Task: estimate the HSE06@PBE result for Y2Si3P4O3 (P-421m, no. 113).
Answer: computed Eg (direct) 2.441 eV

Q: What does PET-OMat-S (machine-learned potential) give for Al3P2As (I-4m2, no. 119)?
A: The formation energy is -0.57 eV atom⁻¹.

Q: What does rev-vdW-DF2 give for Mn3GeO4 (Cm, no. 8) (+2% uniaxial strain along [010])?
A: The lattice parameter a is 4.257 Å, the unit-cell edge length b is 4.200 Å, the c-axis lattice parameter is 10.56 Å, the density is 5.379 g/cm³, the average nearest-neighbor distance is 2.051 Å and the distance from germanium to the closest atom in its first coordination shell is 1.887 Å.

Q: What does PBEsol give for ScTaC2 (R-3m, no. 166)?
A: The electronic density of states near the Fermi level (within about 0.2 eV) is 0.149 states/eV per atom.

Task: estimate the rev-vdW-DF2 result for CrSe2 (P63/mmc).
Answer: lattice parameter a 3.195 Å, c-axis lattice parameter 12.75 Å, density 6.186 g/cm³, average nearest-neighbor distance 2.424 Å, distance from chromium to the closest atom in its first coordination shell 2.424 Å and maximum first-shell bond length around chromium 2.424 Å

Q: What does PBEsol give for InGaPSb (Pmm2, no. 25)?
A: The wavenumber of the lowest-lying optical phonon at the Brillouin zone centre (negative if imaginary) is 52.50 1/cm.

Q: What does RPBE give for ZrWHf2N4 (P-3m1, no. 164) (remark: doubtful: it includes the strain energy of another functional's geometry)?
A: The formation energy is -0.81 eV atom⁻¹.

Task: estimate the PBE+U result for BaSrTi2O6 (R3m) (+2% biaxial strain in the (0001) plane, other dimensions held).
Answer: hole conductivity effective mass (directional harmonic mean) 1.273 m0

Q: What does PBEsol give for CSi2O6 (C222, no. 21)?
A: The density is 2.600 g/cm³, the average nearest-neighbor distance is 1.482 Å, the lattice parameter a is 4.900 Å, the unit-cell edge length b is 8.133 Å, the c-axis lattice parameter is 5.261 Å and the mean bond length between the C site and its 4 nearest neighbours is 1.377 Å.

Q: What does PBEsol give for Zn2SSe (P3m1, no. 156)?
A: The volume per atom is 20.8 Å3/atom.

Q: What does PBE give for Mg8S7Se (P3m1, no. 156) (-0.5% uniaxial strain along [1-100])?
A: The volume per atom is 23.5 Å3/atom.

Q: What does GFN1-xTB (tight binding) give for a two-dimensional structure of NbW2S5Se (-1.5% uniaxial strain along a shortest lattice vector)?
A: The computed Eg is 0.00 eV.

Q: What does r2SCAN give for TiTaSeTe3 (P3m1)?
A: The electronic density of states near the Fermi level (within about 0.2 eV) is 0.621 states/eV per atom.

Q: What does PBEsol give for Pb2NCl (R-3m, no. 166) (at 3 GPa)?
A: The electronic density of states near the Fermi level (within about 0.2 eV) is 0.131 states/eV per atom.

Q: What does TPSS give for rutile GeO2 (P42/mnm) (remark: without LO-TO splitting)?
A: The highest-frequency Γ mode without LO–TO splitting is 820 1/cm.
In experiments on it, the highest zone-centre phonon is 870 cm⁻¹ (rutile, single crystal, nonpolarized backscattering Raman).

Q: What does rev-vdW-DF2 give for NbWSe3Te (P3m1) (+2% uniaxial strain along [1-100], other dimensions held)?
A: The electronic density of states near the Fermi level (within about 0.2 eV) is 0.543 states/eV per atom, the ΔE vs. the undeformed cell is 3.791 meV atom⁻¹ and the uniaxial stress (+ tensile, − compressive) is 2.865 GPa.

Q: What does r2SCAN give for ReSnS2Te2 (Imm2) (+1% biaxial strain in the (100) plane)?
A: The lattice parameter a is 6.897 Å, the unit-cell edge length b is 8.573 Å, the c-axis lattice parameter is 11.55 Å, the density is 6.071 g/cm³, the average nearest-neighbor distance is 2.537 Å and the distance from tellurium to the closest atom in its first coordination shell is 2.762 Å.

Task: estimate the PBEsol result for stannic oxide (SnO2) (Imma, no. 74).
Answer: density 3.850 g/cm³, average nearest-neighbor distance 1.973 Å, lattice parameter a 4.017 Å, unit-cell edge length b 12.85 Å, c-axis lattice parameter 10.08 Å and mean bond length between the Sn site and its 4 nearest neighbours 2.005 Å
In the lab, SnO2 (cassiterite, P42/mnm) shows a density of 6.99 g/cm³ (gem-quality mineral).

Task: estimate the PBE result for In3P2Sb (I-4m2, no. 119).
Answer: bulk modulus B0 50 GPa

Q: What does PBEsol give for BaMnAu2 (P4/mmm, no. 123)?
A: The formation energy is -0.14 eV atom⁻¹.

Task: estimate the PBE result for a two-dimensional structure of CdBi2SnS6 (remark: doubtful).
Answer: valence band maximum below the vacuum level 6.32 eV

Q: What does r²SCAN+rVV10 give for Ba3ZrOsO7 (I4mm, no. 107) (remark: doubtful: it includes the strain energy of another functional's geometry)?
A: The formation energy is -2.84 eV atom⁻¹.

Q: What does rSCAN give for RuWMo2 (Fm-3m)?
A: The electronic density of states near the Fermi level (within about 0.2 eV) is 1.248 states/eV per atom and the mean magnitude of the group velocity on the Fermi surface is 3.872 10⁵ m/s.

Q: What does Stillinger-Weber (force field) give for ZnHgS2 (P3m1, no. 156) (remark: without LO-TO splitting)?
A: The highest-frequency Γ mode without LO–TO splitting is 450 1/cm.

Q: What does PET-OMat-S (machine-learned potential) give for Sn2SSe3 (P-3m1, no. 164) (P-3m1 order with 25% unlike pairs) (remark: doubtful: it includes the strain energy of another functional's geometry)?
A: The formation energy is -0.32 eV atom⁻¹.

Task: estimate the PBE result for SnPb2SiGe4 (Amm2, no. 38) (+0.75% biaxial strain in the (010) plane) (remark: doubtful: the average over energy may be far from the value at the Fermi level itself, and can even change the other way).
Answer: electronic density of states near the Fermi level (within about 0.2 eV) 0.131 states/eV per atom

Q: What does PBEsol give for CrMoO6 (P4/mmm)?
A: The volume per atom is 12.6 Å3/atom.

Task: estimate the SevenNet-l3i5 (machine-learned potential) result for Zr3TiSe8 (Amm2, no. 38) (remark: doubtful: it relaxed to a cell whose proportions differ from the given one's by over 8%).
Answer: wavenumber of the lowest-lying optical phonon at the Brillouin zone centre (negative if imaginary) -31.34 1/cm

Q: What does SCAN give for lead zirconium oxide (PbZrO3) (P4mm, no. 99) (remark: doubtful: it includes the strain energy of another functional's geometry)?
A: The total energy with respect to the I4/m structure is -55.14 meV atom⁻¹.

Task: estimate the PBEsol result for WAg (Cmmm, no. 65) (at 5 GPa).
Answer: density 15.44 g/cm³, average nearest-neighbor distance 2.642 Å, distance from tungsten to the closest atom in its first coordination shell 2.642 Å and dilatation ΔV/V -2.489 %

Task: estimate the MACE-MPA-0 (machine-learned potential) result for ScMo2Cr (P2/m).
Answer: volume per atom 15.7 Å3/atom

Task: estimate the PBEsol result for Si4GeSn3 (P2).
Answer: formation energy 0.13 eV atom⁻¹